formula	space group	theory	remark	computed maximum gap around the Fermi energy [eV]	experiment
CuSiO3	Pmma	LDA+U	not the ground state; doubtful	1.583	CuSiO3 (dehydrated dioptase, R-3): band gap 3.52 eV (powder, 300 K, UV-VIS reflectance)